According to r²SCAN, CaNiN (P4/mmm) (-0.8% uniaxial strain along [001]) has a V/N of 15 Å^3/atom. Experiment gives unstrained CaNiN (P42/mmc) a volume of 14.98 Å³/atom (diffraction).